According to PBEsol0, HfSiO4 [F-43m] has a calculated band gap of 7.1 eV. In experiments on HfSiO4 (amorphous), the band gap is 6.0 eV.
According to PBE, Pd3Ag3Sn2 [Pmm2, no. 25] (+3% equibiaxial strain in (001), other strain components zero) has a calculated band gap of 0.0 eV.
At the HSE06@PBE level, InGa5N6 [R3] shows a calculated band gap of 2.3 eV.
According to HSEsol, orthorhombic tridymite (SiO2) [C2221] has a calculated band gap of 7.3 eV. Experiment gives SiO2 (phase not stated) a band gap of 8.6 eV.
According to rev-vdW-DF2, rock-salt GeSe [Fm-3m] has a calculated band gap of 0.0 eV. In the lab, GeSe (Pnma) shows a band gap of 1.13 eV (single crystal, room-temperature absorption).
At the LDA level, ordered TaAs0.5P0.5 [Imm2, no. 44] (-0.75% biaxial strain parallel to (001)) shows a calculated band gap of 0.0 eV.
According to HSE06, Ca2SnGeF8 [P4mm, no. 99] has a calculated band gap of 4.8 eV.
At the vdW-DF2 level, Au4PbSiP4 [Amm2, no. 38] shows a calculated band gap of 0.0 eV.
At the HSE06@PBE level, Ba2HfZrO6 [P4/mmm, no. 123] (in the Sr2HfZrO6 lattice) shows a calculated band gap of 5.3 eV.
At the PBEsol level, potassium tetrachloropalladate (K2PdCl4) [P4/mmm, no. 123] (+3.6% equibiaxial strain in (100), other strain components zero) shows a calculated band gap of 1.6 eV. In the lab, unstrained K2PdCl4 (P4/mmm) shows an optical gap of 1.83 eV (single crystal, 8 K, optical absorption).
According to PBE0@PBE, Cs3LuCl3Br3 [R3m] (at 1 GPa) has a calculated band gap of 6.5 eV.
At the HSE06 level, ordered Zr0.25Ti0.75O2 [C222, no. 21] (-1.5% biaxial strain parallel to (010)) shows a calculated band gap of 3.8 eV.
At the r2SCAN level, LuMn2Sb2 [P-3m1, no. 164] shows a calculated band gap of 0.0 eV.
According to PBEsol, Pb2SbVO6 [Pmm2, no. 25] ([010] axis strained uniaxially by -1%) has a calculated band gap of 0.0 eV.
At the AM05 level, Ba2ZrPbO6 [P4/mmm] (+1.2% biaxial strain in the (001) plane) shows a calculated band gap of 0.3 eV.
At the PBEsol0 level, Sc2Cd3SnO8 [Cm] shows a calculated band gap of 3.0 eV.
At the HSE06 level, ScMg2Se3F [P-6m2, no. 187] (-1.5% biaxial strain parallel to (0001)) shows a calculated band gap of 2.5 eV.
At the PBE level, CoNi3Si8 [Pm-3m, no. 221] (+1.6% biaxial strain parallel to (110)) shows a calculated band gap of 0.0 eV.
At the revPBE level, HfSn2SiO8 [Cmmm] shows a calculated band gap of 2.3 eV.
At the PBE level, Ge2SiN4 [Pm] (+1.2% shear strain between [001] and [010]) shows a calculated band gap of 3.0 eV.
At the TPSS level, AlPbO2 [P63/mmc, no. 194] shows a calculated band gap of 0.0 eV.
At the PBE level, Na2AlBZrO6 [R3m, no. 160] shows a calculated band gap of 3.0 eV.
According to WC, wurtzite cadmium selenide (uniaxial ε_[0001] = +3%, ε⊥ = 0) has a calculated band gap of 0.4 eV. Experimentally, unstrained CdSe (P63mc) has a band gap of 1.7 eV (300 K).
At the TPSS level, CrMoN2 [P3m1, no. 156] shows a calculated band gap of 0.0 eV.